Simulation summary

* MgIrCuGa (#216): DFT-PBEsol (remark: without LO-TO splitting) highest Γ-point phonon frequency 319 cm⁻¹
* In<sub>4</sub>AlGaP<sub>2</sub>As<sub>4</sub> (#8), biaxially strained by +0.75% in the (001) plane: DFT-r2SCAN wavenumber of the lowest-lying optical phonon at the Brillouin zone centre (negative if imaginary) 46.99 cm⁻¹
* cubic double perovskite Sr<sub>2</sub>AlNbO<sub>6</sub>, under biaxial strain of +3% in the (111) plane, other dimensions fixed: HLE16 calculated VBM–CBM gap 2.91 eV
* TaRu<sub>3</sub> (#139), same cell size and shape as WRu<sub>3</sub>: rev-vdW-DF2 density of states within about 0.2 eV of the Fermi energy 0.989 states/eV per atom, average electron speed at the Fermi level 4.679 10⁵ m/s
* InZnAs2 (P2/m): DFT (LDA) density of states within about 0.2 eV of the Fermi energy 0.390 states/eV per atom, average electron speed at the Fermi level 7.915 10⁵ m/s
* BiBr3 (C2/m), +0.5% biaxial strain in the (001) plane: r2SCAN+rVV10 volume 35.5 A^3/atom [experimental value: unstrained BiBr3 (C2/m): volume = 36.37 Å³/atom (diffraction)]
* VNi<sub>5</sub> (#12): DFT-PBEsol wavenumber of the lowest-lying optical phonon at the Brillouin zone centre (negative if imaginary) 183.1 cm⁻¹
* Sr<sub>2</sub>Ga<sub>2</sub>Si<sub>2</sub>PN<sub>5</sub> (#1): vdW-DF2 (remark: doubtful: it includes the strain energy of another functional's geometry) formation energy from the elements -0.85 eV per atom
* Ca2Au2PSb (P3m1), at 2 GPa: HSEsol+SOC calculated VBM–CBM gap 0.00 eV
* Ge3Si6C (Cm), +3% uniaxial strain along [001], other dimensions held: DFT-r2SCAN wavenumber of the lowest-lying optical phonon at the Brillouin zone centre (negative if imaginary) 106.0 cm⁻¹
* α-Ti (P63/mmc), +2.4% biaxial strain in the (10-10) plane, other dimensions held: HISS calculated VBM–CBM gap 0.00 eV [experimental value: unstrained Ti (P63/mmc): band gap = 0 eV (a metal, no gap)]
* Cs<sub>2</sub>ZnF<sub>4</sub> (#139): HSEsol+SOC calculated E<sub>g</sub> (direct) 7.735 eV, Voigt–Reuss–Hill shear modulus 15.75 GPa, E<sub>VRH</sub> 41.16 GPa, elastic stiffness c11 65.29 GPa, elastic stiffness c12 28.83 GPa, elastic stiffness c13 21.41 GPa